SrTiPt2Ga2 in Imm2 by PBE → density of states within about 0.2 eV of the Fermi level 0.693 states/eV per atom
rhombohedral ZrSiC2 in R3m, #160, +2.25% [0001] uniaxial strain by HSE06@PBE → computed smallest direct gap 1.764 eV
orthorhombic Ga3InAs3Sb in Amm2, #38, sheared by +4.5% between the [010] and [100] axes by PBEsol → energy relative to the unstrained cell 3.650 meV/atom, shear stress 1.025 GPa
B2 rubidium bromide, +1.5% [110] uniaxial strain by PBEsol → energy relative to the unstrained cell 0.408 meV/atom, uniaxial stress, positive in tension 0.313 GPa
SnC3O8 in C2 by WC (remark: doubtful: it includes the strain energy of another functional's geometry) → formation energy -1.1 eV per atom
hexagonal boron nitride, -1% equibiaxial strain in (0001) by rev-vdW-DF2 → electron effective mass 0.52 electron masses
tetragonal AlCoIrTa in P4mm, #99 by PBEsol → density of states within about 0.2 eV of the Fermi level 0.613 states/eV per atom, mean Fermi velocity 4.472 10⁵ m/s, shear modulus (Hill average) 115.0 GPa, Young's modulus (Hill average) 298.0 GPa, elastic constant C11 399.5 GPa, elastic constant C12 149.9 GPa
rhombohedral AlGaIn2O6 in R3, #146, -2.25% [1-100] uniaxial strain, lateral dimensions fixed by MACE-MPA-0 (machine-learned potential) → energy relative to the unstrained cell 5.783 meV/atom, uniaxial stress, positive in tension -7.644 GPa
hexagonal SnBiAg2 in P-6m2, #187 by PET-MAD-S 1.6 (machine-learned potential) (remark: without LO-TO splitting) → highest zone-center phonon 128 cm⁻¹
SnMoS2Se2 in P3m1 by PBE+D3(BJ) → volume 21 Å³ per atom
tetragonal Sn2Al2FeMn in P-4m2, #115, -3.6% equibiaxial strain in (001) by MACE-MPA-0 (machine-learned potential) → volume 17 Å³ per atom
CrMnTe2 in Pmma, started as Pmma by PBE → volume 23 Å³ per atom
MoWS4, sheet, in-plane εxx = εyy = +1.5% by PBE → hole mass (harmonic mean over directions) 1.791 m_e, energy relative to the unstrained cell 6.837 meV/atom, mean in-plane stress, positive in tension 2.394 N/m
hexagonal SnSTe in P-6m2, #187 by rev-vdW-DF2 → density of states within about 0.2 eV of the Fermi level 0.430 states/eV per atom
cubic carbon (C) in Fd-3m, #227 by SCAN → volume 6 Å³ per atom; vs lab value: volume = 5.67 Å³/atom (313 K, diffraction)
monoclinic Zn2Cd3MgO6 in Cm, #8 by PBEsol+U → electron effective mass 0.13 electron masses
K2AgBi in Cmcm by PBE → electron effective mass 0.16 electron masses
orthorhombic ZrTiO4 in Cmmm, #65 by MACE-MPA-0 (machine-learned potential) → energy relative to the R-3m structure -121.4 meV/atom
cubic perovskite NbSrO3 by PBE → lattice constant a 4.062 Å, density 5.660 g/cm³, mean distance to the nearest neighbour 2.200 Å; vs lab value: a = 4.02 Å (cubic perovskite)
orthorhombic HfMnO2Br2 in Pmm2, #25, +1.2% [010] uniaxial strain by rev-vdW-DF2 → largest spin moment on one atom 4.351 μB, energy relative to the unstrained cell 1.198 meV/atom, uniaxial stress, positive in tension 1.640 GPa
hexagonal titanium(IV) sulfide (TiS2) in P6_3mc, #186 by PBE+D3(BJ) → density 3.357 g/cm³, mean distance to the nearest neighbour 2.408 Å, lattice constant a 3.359 Å, lattice constant c 11.34 Å, mean distance from the Ti site to its 6 nearest neighbours 2.409 Å; vs lab value: TiS2 (P-3m1): density = 3.22 g/cm³ (approximate)
orthorhombic AgYLiP2 in Pmmm, #47, +1% [010] uniaxial strain by PET-MAD-S 1.6 (machine-learned potential) → energy relative to the unstrained cell 0.282 meV/atom, uniaxial stress, positive in tension 0.578 GPa
rhombohedral Al2GaLaO6 in R3, #146 by r2SCAN+rVV10 → hole mass (harmonic mean over directions) 2.071 m_e
monoclinic silicon dioxide (SiO2) in C2/c, #15, +0.8% equibiaxial strain in (010) by MACE-MPA-0 (machine-learned potential) → volume 16 Å³ per atom; vs lab value: unstrained SiO2 (C2/c): volume = 17.22 Å³/atom (diffraction)
trigonal GePbCSn in P3m1, #156 by r2SCAN+rVV10 → density of states within about 0.2 eV of the Fermi level 0.492 states/eV per atom, mean Fermi velocity 6.849 10⁵ m/s
MnZrO3 in R-3, on the lattice of MnTiO3 by r2SCAN+rVV10 → magnetic moment 0.0 μB per atom
orthorhombic MoW2S9 in Cmmm, #65 by PBE → lattice constant a 9.115 Å, lattice constant b 15.78 Å, lattice constant c 4.677 Å, density 3.713 g/cm³, mean distance to the nearest neighbour 2.343 Å, shortest distance from S to its first shell of neighbours 2.338 Å
HfO2 in P3121 by PBEsol (remark: doubtful) → formation energy -3.3 eV per atom; vs lab value: HfO2 (phase not stated): formation enthalpy = -1120 kJ/mol (298 K)
tetragonal LN (LiNbO3) in P4mm, #99 by HSE06 → computed smallest direct gap 4.126 eV; vs lab value: LiNbO3 (R3c): smallest direct gap = 3.9 eV (single crystal, 298 K, direct transition)
chalcopyrite cadmium silicon arsenide in I-42d, #122, +4.5% equibiaxial strain in (001) by PBE (remark: without LO-TO splitting) → highest zone-center phonon 357 cm⁻¹
rhombohedral Ti3Hf2CN4 in R3m, #160, (0001) plane strained biaxially by -3%, remaining dimensions unchanged by PBE → mean distance to the nearest neighbour 2.139 Å, shortest distance from N to its first shell of neighbours 2.107 Å, longest distance from N to its first shell of neighbours 2.237 Å
monoclinic Ti7HfSi8 in Cm, #8, -0.8% [010] uniaxial strain by PET-OMat-S (machine-learned potential) → energy relative to the unstrained cell 0.563 meV/atom, uniaxial stress, positive in tension -1.461 GPa